Calculated properties

Compound	Symmetry	System	Theory	Remark	Result	expt.
cubic YMnCo₄	F-43m, cubic	-	r²SCAN	-	lattice constant a 6.941 Å	-
La3LuO6	Pm	-	r²SCAN	-	lattice constant a 6.056 Å; lattice constant b 3.915 Å; lattice constant c 6.589 Å	-
CsScMo2O8	P-3m1	-	r²SCAN	-	lattice constant a 5.837 Å; lattice constant c 8.078 Å	-
rhombohedral MgSnGe₂O₆	R3, rhombohedral	-	r2SCAN+rVV10	-	lattice constant a 5.019 Å; lattice constant c 18.66 Å; density 4.703 g/cm³; mean distance to the nearest neighbour 1.930 Å; mean spacing of the layers 6.219 Å	-
Hf3Cu	P4/mmm	Ti substituting for Hf (13-fold site), 1 in 24	r²SCAN	-	lattice constant a 3.140 Å; lattice constant c 7.829 Å; mean distance from the doped site to its 13 nearest neighbours 3.019 Å; change in volume per atom -0.770 %	-
tetragonal TaRu₃Si₂	P4/mmm, tetragonal	-	r²SCAN	-	lattice constant a 2.916 Å; lattice constant c 9.477 Å; density 11.14 g/cm³; mean distance to the nearest neighbour 2.539 Å; mean distance from Ru to its 13 nearest neighbours 2.718 Å	-
rhombohedral Ge₅Si	R32, rhombohedral	-	r²SCAN	-	lattice constant a 6.863 Å; lattice constant c 19.65 Å	-
trigonal SnGeS₂Se₂	P3m1, trigonal	-	r2SCAN+D3(BJ)	-	lattice constant a 3.626 Å; lattice constant c 12.08 Å	-
Ti2Ni3Si4	Cmce	-	r²SCAN	-	lattice constant a 5.030 Å; lattice constant b 13.36 Å; lattice constant c 6.651 Å; density 5.711 g/cm³; mean distance to the nearest neighbour 2.359 Å; shortest distance between two atoms 2.249 Å	-
InBi	P4/nmm	Al substituting for In, 1 in 16	PBEsol	-	lattice constant a 4.888 Å; lattice constant c 4.870 Å; mean distance from the doped site to its 12 nearest neighbours 3.412 Å; change in volume per atom -0.602 %	-
tetragonal Pd₆NiCu	P4/mmm, tetragonal	-	r²SCAN	-	lattice constant a 3.839 Å; lattice constant c 7.648 Å	-
β-MoSi₂	-	In incorporated on the Mo sublattice, 1-in-9 replacement	r²SCAN	-	lattice constant a 4.651 Å; lattice constant c 6.611 Å; mean distance from the doped site to its 10 nearest neighbours 2.735 Å; change in volume per atom 3.543 %	-
CsRb2Au3As2	R-3m	Zn substituting for Au, 1 in 12	r²SCAN	-	lattice constant a 6.392 Å; lattice constant c 21.03 Å; mean distance from the doped site to its 2 nearest neighbours 2.380 Å; change in volume per atom -1.248 %	-
monoclinic CdZn₄STe₄	Cm, monoclinic	-	r²SCAN	-	lattice constant a 7.412 Å; lattice constant b 4.287 Å; lattice constant c 17.76 Å; density 5.447 g/cm³; mean distance to the nearest neighbour 2.575 Å; mean distance from Cd to its 4 nearest neighbours 2.770 Å	-
triclinic MnBiVO₅	P-1, triclinic	Sn incorporated on the vanadium sublattice, 1-in-4 replacement	HSE06	-	lattice constant a 5.355 Å; lattice constant b 7.091 Å; lattice constant c 7.064 Å; mean distance from the doped site to its 4 nearest neighbours 1.941 Å; change in volume per atom 1.310 %	-
Hf3ZrS7Se	P3m1	Te substituting for S (site 1 of 7), 1 in 28	r2SCAN+D3(BJ)	-	lattice constant a 3.664 Å; lattice constant c 23.92 Å; mean distance from the doped site to its 3 nearest neighbours 2.883 Å; change in volume per atom 1.657 %	-
orthorhombic Mg₃VO₄	Cmmm, orthorhombic	Cr incorporated on the vanadium sublattice, 1-in-4 replacement	HSE06	-	lattice constant a 5.979 Å; lattice constant b 8.573 Å; lattice constant c 2.964 Å; mean distance from the doped site to its 6 nearest neighbours 2.160 Å; change in volume per atom 0.460 %	-
cubic Ag₃BiSe₄	P-43m, cubic	-	r²SCAN	-	lattice constant a 6.093 Å; density 6.229 g/cm³; mean distance to the nearest neighbour 2.625 Å; mean distance from Bi to its 4 nearest neighbours 2.728 Å	-
tetragonal Fe₇Ni	I4/mmm, tetragonal	Au incorporated on the Fe sublattice (site 2 of 3), 1-in-28 replacement	PBEsol	-	lattice constant a 3.977 Å; lattice constant c 11.42 Å; mean distance from the doped site to its 8 nearest neighbours 2.548 Å; change in volume per atom 2.676 %	-
MnCo₄Ni₄	-	slab cut parallel to the (100) plane, thickness ≈ 11 Å, indices referred to the ordered cell	PBEsol	-	lattice constant a 3.476 Å; lattice constant b 7.407 Å; mean distance to the nearest neighbour 2.391 Å; height between the outermost atoms 9.720 Å	-
half-Heusler TiPtGe	-	Mo incorporated on the Ge sublattice, Mo doping level: 12.5%	r²SCAN	-	lattice constant a 5.979 Å; mean distance from the doped site to its 4 nearest neighbours 2.572 Å; change in volume per atom 1.615 %	-
monoclinic CoB₂O₄	C2/c, monoclinic	-	r²SCAN	not the ground state	lattice constant a 9.365 Å; lattice constant b 5.505 Å; lattice constant c 4.387 Å; β of the conventional cell 107.5 °	a = 9.346, b = 5.62, c = 4.433 Å (on the paper's own axes)
β-Cr₂N	-	Ti incorporated on the Cr sublattice, 1-in-18 replacement	r²SCAN	-	lattice constant a 4.750 Å; lattice constant c 4.413 Å; mean distance from the doped site to its 3 nearest neighbours 1.997 Å; change in volume per atom 1.292 %	-
monoclinic SnI₂	C2/m, monoclinic	-	rVV10	-	lattice constant a 14.30 Å; lattice constant b 4.494 Å; lattice constant c 11.06 Å	a = 14.17, b = 4.535 Å (X-ray diffraction, on the paper's own axes)
cubic K₂FeO₆I	Fm-3m, cubic	-	r²SCAN	not the ground state	lattice constant a 7.847 Å	-
tetragonal Pd₁₂Au₃Sb	P4/mmm, tetragonal	In incorporated on the Au sublattice (site 1 of 2), 1-in-6 replacement	r²SCAN	-	lattice constant a 4.010 Å; lattice constant c 15.66 Å; mean distance from the doped site to its 12 nearest neighbours 2.807 Å; change in volume per atom 0.288 %	-
rhombohedral Zr₃CrSe₆	R-3, rhombohedral	W incorporated on the Zr sublattice (site 2 of 2), 1-in-9 replacement	r²SCAN	-	lattice constant a 6.458 Å; lattice constant c 19.08 Å; mean distance from the doped site to its 6 nearest neighbours 2.644 Å; change in volume per atom -1.424 %	-
tetragonal YAgIn₅	P4/mmm, tetragonal	Al incorporated on the In sublattice (12-fold site), Al doping level: 10%	r²SCAN	-	lattice constant a 4.782 Å; lattice constant c 7.355 Å; mean distance from the doped site to its 12 nearest neighbours 3.225 Å; change in volume per atom -2.224 %	-
tetragonal Sc₃PtNi₂	P4/mmm, tetragonal	Lu incorporated on the Sc sublattice (8-fold site), 1-in-12 replacement	r²SCAN	-	lattice constant a 3.215 Å; lattice constant c 9.570 Å; mean distance from the doped site to its 8 nearest neighbours 2.818 Å; change in volume per atom 0.983 %	-
tetragonal Sn₆SiO₈	I-4m2, tetragonal	-	HSE06	-	lattice constant a 7.339 Å; lattice constant c 10.38 Å	-
monoclinic Ca₃V₂O₈	C2/m, monoclinic	Sn incorporated on the Ca sublattice (site 2 of 2), 1-in-12 replacement	HSE06	-	lattice constant a 10.13 Å; lattice constant b 5.543 Å; lattice constant c 6.758 Å; mean distance from the doped site to its 6 nearest neighbours 2.552 Å; change in volume per atom 2.554 %	-
skutterudite BaPt₄Ge₁₂	-	Al incorporated on the Pt sublattice, 1-in-8 replacement	r²SCAN	-	lattice constant a 8.743 Å; mean distance from the doped site to its 6 nearest neighbours 2.642 Å; change in volume per atom 0.850 %	-